DFT results

In experiments on Rh (Fm-3m), the shear modulus is 150 GPa (fcc, 293 K), the Young's modulus is 378 GPa (fcc, 293 K, dynamic), the C11 is 413 GPa (single crystal), the C12 is 193.5 GPa (single crystal, 300 K) and the C44 is 184.1 GPa (single crystal, 300 K). When fcc metallic rhodium is calculated with PBE, the avg. Fermi velocity vF is 5.848 10⁵ m/s, the polycrystalline shear modulus in the Voigt-Reuss-Hill approximation is 153.5 GPa, the Hill-averaged Young's modulus is 384.1 GPa, the stiffness matrix element C11 is 412.2 GPa, the stiffness matrix element C12 is 179.8 GPa and the stiffness matrix element C44 is 184.9 GPa.
We ran PBEsol on Ru3Sb (Pm-3m, No. 221) (on the lattice of Ni3Sb) (remark: doubtful) and found that its avg. Fermi velocity vF is 3.244 10⁵ m/s.
When Eu2PtAu (Fm-3m, No. 225) is calculated with PBE, the avg. Fermi velocity vF is 2.513 10⁵ m/s and the largest atomic spin magnetic moment is 6.704 Bohr magnetons.
We ran SCAN on SnGe (P63/mmc, No. 194) and found that its avg. Fermi velocity vF is 10.08 10⁵ m/s.
We ran MS2 on LaY (P3m1) (remark: doubtful) and found that its avg. Fermi velocity vF is 2.230 10⁵ m/s.
When AuBi3 (P4/mmm, No. 123) is calculated with optB88-vdW (remark: doubtful), the avg. Fermi velocity vF is 10.82 10⁵ m/s.
We ran LDA on L11 NiCu and found that its avg. Fermi velocity vF is 3.347 10⁵ m/s.
We ran PBE on L12 Pt3Zn (+1% uniaxial strain along [001]) (remark: doubtful) and found that its avg. Fermi velocity vF is 4.074 10⁵ m/s.
We ran PBE on V2ReRu (Fm-3m, No. 225) (remark: doubtful) and found that its avg. Fermi velocity vF is 2.933 10⁵ m/s.
When MoAg (Cmmm, No. 65) (+2% uniaxial strain along [001]) is calculated with LAK (remark: doubtful), the avg. Fermi velocity vF is 5.338 10⁵ m/s.
When O3-lithium nickel dioxide (+1.5% biaxial strain in the (0001) plane) is calculated with PBE, the avg. Fermi velocity vF is 1.509 10⁵ m/s, the electron spin polarization in an energy window around EF is 99.94 %, the largest atomic spin magnetic moment is 0.767 Bohr magnetons, the strain energy Es is 3.548 meV atom⁻¹ and the average of the two in-plane principal stresses (tension taken as positive) is 4.722 GPa.
We ran PBE on tantalum(III) nitride (P63/mmc, No. 194) (remark: doubtful) and found that its avg. Fermi velocity vF is 5.337 10⁵ m/s.
We ran PBE on L1₁-ordered PtCu (+0.5% biaxial strain in the (0001) plane) and found that its avg. Fermi velocity vF is 7.116 10⁵ m/s, its strain energy Es is 0.707 meV atom⁻¹ and its average of the two in-plane principal stresses (tension taken as positive) is 1.780 GPa.
When L12 Ag3In is calculated with r2SCAN, the avg. Fermi velocity vF is 12.67 10⁵ m/s.
We ran vdW-DF-cx on HgLi3 (I4/mmm, No. 139) and found that its avg. Fermi velocity vF is 8.038 10⁵ m/s.
We ran PBE on Eu2OTe (R-3m, No. 166) (+1.6% uniaxial strain along [11-20]) and found that its avg. Fermi velocity vF is 1.441 10⁵ m/s, its largest atomic spin magnetic moment is 6.601 Bohr magnetons, its strain energy Es is 0.677 meV atom⁻¹ and its uniaxial stress (+ tensile, − compressive) is 0.643 GPa.